We ran SCAN on LaYAl₂O₆ [#164] (on the lattice of LaScAl2O6) and found that its me* is 0.42 m₀.

We ran r2SCAN on ScYN₂ [#123] and found that its orientationally averaged effective hole mass (harmonic average) is 0.364 m₀, its Hill shear modulus is 142.4 GPa, its Young's modulus (Voigt–Reuss–Hill average) is 340.2 GPa, its elastic tensor component C11 is 376.4 GPa and its elastic tensor component C12 is 83.71 GPa.

When unstrained NaBiO2 (C2/c) is measured, the volume is 15.60 Å³/atom (diffraction). We ran PBE on NaBiO2 [R-3m] (+1.5% biaxial strain in the (10-10) plane) and found that its atomic volume is 15.9 Å³/atom.

We ran PBEsol on Al₂NbSbO₈ [#8] and found that its me* is 0.60 m₀.

When RbFe₂F₇ [#65] is calculated with PBE+U, the magnetic moment is 0.00 μB per atom.

When InAlB₂N₄ [#156] is calculated with LDA (remark: doubtful: it includes the strain energy of another functional's geometry), the formation enthalpy is -0.20 eV per atom.

When Mn4Co4CN [P4/mmm] is calculated with HSE06, the magnetic moment is 2.08 μB per atom.

When NbW₃Se₅Te₃ [#8] (+2% biaxial strain in the (100) plane) is calculated with PBE+D3(BJ), the distance from Te to its farthest first-shell neighbor is 2.732 angstrom and the relative change in the (100) interplanar spacing is -1.068 %.

We ran PBE on MnFe3 [C2/m] (+2% biaxial strain in the (001) plane) (remark: doubtful) and found that its magnetic moment is 0.86 μB per atom.

We ran revPBE on Mn₂PCl [#156] (spins alternating (11-20) planes) (remark: doubtful: it includes the strain energy of another functional's geometry) and found that its total energy relative to the ferromagnetically initialized calculation is 100.3 meV per Mn atom.

When TiSi₃Ge₄ [#215] is calculated with PBEsol, the bulk modulus B is 74 GPa.

We ran PBE on Al2PAs [R3m] (-1.5% biaxial strain in the (0001) plane) and found that its calculated band gap is 1.27 eV.

We ran PBEsol on CdMn4S5 [R-3m] (+0.75% biaxial strain in the (0001) plane) and found that its a-axis lattice constant is 3.578 angstrom, its unit-cell parameter c is 43.98 angstrom, its mass per unit volume is 5.033 g/cc, its mean distance to the closest neighbouring atom is 2.509 angstrom, its minimum distance from Mn to its nearest neighbors is 2.472 angstrom and its distance from Mn to its farthest first-shell neighbor is 2.505 angstrom.

When unstrained Si3N4 (c (cubic), Fd-3m) is measured, the band gap is 4.8 eV. We ran LDA on β-silicon nitride (-2.4% biaxial strain in the (0001) plane) and found that its calculated minimum direct energy gap is 4.069 eV.

When CaTi₂O₅ [#59] (at 15 GPa) is calculated with HSE06, the calculated band gap is 3.46 eV.

When TiIrSi₂ [#123] is calculated with MACE-MPA-0 (machine-learned potential) (remark: doubtful: it relaxed to a cell whose proportions differ from the given one's by over 8%), the formation enthalpy is -0.56 eV per atom.

When NiWF₆ [#148] is calculated with PBE (remark: doubtful), the formation enthalpy is -2.04 eV per atom.

When YGa₂N₃ [#164] is calculated with PBE, the orientationally averaged effective hole mass (harmonic average) is 0.695 m₀, the Hill shear modulus is 73.26 GPa, the Young's modulus (Voigt–Reuss–Hill average) is 192.9 GPa, the elastic tensor component C11 is 321.3 GPa and the elastic tensor component C12 is 122.7 GPa.

We ran GFN1-xTB (tight binding) on GeSi₃ [#156] and found that its me* is 0.30 m₀.

When InAlPBi [#156] is calculated with revPBE+D3(BJ), the density of electronic states g(E) within roughly 0.2 eV on either side of the Fermi level is 0.234 states/eV per atom and the average band velocity magnitude at EF is 3.356 10⁵ m/s.

When ScInN₂ [#123] (at 6 GPa) is calculated with PBEsol (remark: without LO-TO splitting), the top zone-centre optical mode is 532 1/cm.

When NaS (P63/mmc) at ambient pressure is measured, the highest zone-centre phonon is 450 cm⁻¹ (powder, Raman). We ran PBE on alpha-sodium disulfide [#189] (at 1 GPa) (remark: without LO-TO splitting) and found that its top zone-centre optical mode is 465 1/cm.

We ran r2SCAN on PbGe4Si7 [Cm] and found that its formation enthalpy is 0.12 eV per atom.

We ran SevenNet-0 (machine-learned potential) on SnGeSi6 [R3m] (+1.2% biaxial strain in the (0001) plane) and found that its total energy per atom referenced to zero strain is 2.759 meV per atom and its average in-plane stress (tensile positive) is 1.624 GPa.